DFT results

- (111) L12 Ni$_{3}$Mn surface (Pm$\bar{3}$m, No. 221), d$_{slab}$ = 4.0 Å: PBE work function 4.75 eV
- CrPd3Co2O6 (C2/m), (010) surface, 4.3 Å film: PBEsol work function 4.54 eV
- 4H-NbSe$_{2}$, freestanding sheet, layer count 1: optB88-vdW work function 5.74 eV; vs experiment: NbSe2 (P63/mmc): work function = 5.9 eV
- (110) CoNi$_{2}$Cu surface (Pmm2, No. 25), d$_{slab}$ = 8.0 Å: PBEsol work function 5.13 eV
- GeBiSbSe$_{4}$ (R3m, No. 160), freestanding sheet, layer count 2: r²SCAN+rVV10 (remark: doubtful) work function 5.89 eV
- (0001) Co$_{3}$Si surface (P6$_{3}$/mmc, No. 194), d$_{slab}$ = 5.9 Å: r²SCAN+rVV10 work function 5.04 eV
- (001) WMo surface (P2$_{1}$/m, No. 11), d$_{slab}$ = 10.3 Å: r2SCAN work function 4.24 eV
- (100) CaCo$_{2}$P$_{2}$ surface (I4/mmm, No. 139), d$_{slab}$ = 5.7 Å: PBEsol work function 4.05 eV
- W2SeTe3 (Pm), sheet, 2 layers: vdW-DF-cx (remark: doubtful) work function 4.81 eV
- (11$\bar{2}$0) Ti$_{2}$SeS surface (P$\bar{6}$m2, No. 187), d$_{slab}$ = 11.5 Å: r2SCAN work function 3.84 eV
- (0001) Ni$_{3}$Sn surface (P6$_{3}$/mmc, No. 194), d$_{slab}$ = 8.4 Å: LDA work function 4.87 eV
- (100) HfTi$_{2}$ surface (C2/m, No. 12), d$_{slab}$ = 4.8 Å: BLYP work function 3.20 eV